* zinc-blende ZrC (F-43m): MS2 average volume per atom 16.3 Å³/atom [measured: ZrC (Fm-3m): volume = 12.98 Å³/atom (298 K, diffraction)]
* AsB3O6 (C2): LDA average volume per atom 10.3 Å³/atom
* SrSnO2 (R3m): MACE-MPA-0 (machine-learned potential) average volume per atom 19.2 Å³/atom
* NiAs-type NiTe (P63/mmc): LDA average volume per atom 17.5 Å³/atom [measured: volume = 18.15 Å³/atom (diffraction)]
* TiTa4NbC6 (Cm): PBE average volume per atom 11.1 Å³/atom
* Al2NP (R3m): PBE+D3 average volume per atom 15.2 Å³/atom
* NaBiSSe (I4_1md), -0.5% (110) biaxial strain: PET-OMAD-S+D3(BJ) (machine-learned potential) average volume per atom 23.0 Å³/atom
* GaAlAs2 (Cm), -0.8% strain applied along the [100] axis: PBEsol average volume per atom 22.9 Å³/atom
* Rb4SnO4 (P-1), +1% strain applied along the [100] axis: PBE average volume per atom 23.8 Å³/atom [measured: unstrained Rb4SnO4 (P-1): volume = 22.45 Å³/atom (293 K, diffraction)]
* AuBS2 (I-42d): MACE-MPA-0 (machine-learned potential) average volume per atom 16.3 Å³/atom
* Ti3PtSi4 (P2_1/m), +2.4% strain applied along the [100] axis: PET-MAD-S 1.6 (machine-learned potential) average volume per atom 15.0 Å³/atom
* SnSiO4 (P21): SevenNet-l3i5 (machine-learned potential) average volume per atom 18.9 Å³/atom
* Cd2CrO4 (Fmmm): PBEsol (remark: not the ground state) average volume per atom 11.4 Å³/atom
* VSi2 (I4/mmm): PBE average volume per atom 12.9 Å³/atom [measured: VSi2 (P6422): volume = 12.82 Å³/atom (diffraction)]
* NaBiV4O12 (P-1), at 5 GPa: PBEsol average volume per atom 11.6 Å³/atom
* HfWO5 (Pmn2_1): PBE average volume per atom 14.5 Å³/atom
* In2NAs (R3m): PET-MAD-S 1.6 (machine-learned potential) average volume per atom 21.4 Å³/atom
* TaNb2CN2 (C2): PET-MAD-S 1.6 (machine-learned potential) average volume per atom 11.1 Å³/atom
* Ga2NAs (Cm), -0.5% (001) biaxial strain: r²SCAN average volume per atom 16.4 Å³/atom
* Rh2O3 (R-3c), +1.6% (0001) biaxial strain: PBE average volume per atom 11.0 Å³/atom
* HfZr2TiO8 (Pm), -2.25% (100) biaxial strain: PET-OMat-S+D3(BJ) (machine-learned potential) average volume per atom 10.9 Å³/atom
* AgMg2GaSe4 (Pmn2_1), +2.4% (010) biaxial strain: r²SCAN average volume per atom 26.2 Å³/atom
* PtPdF8 (C2), -1% strain applied along the [100] axis: PET-MAD-S 1.6 (machine-learned potential) average volume per atom 12.7 Å³/atom
* TaMoS2Se2 (P3m1): PBE+D3(BJ) average volume per atom 19.3 Å³/atom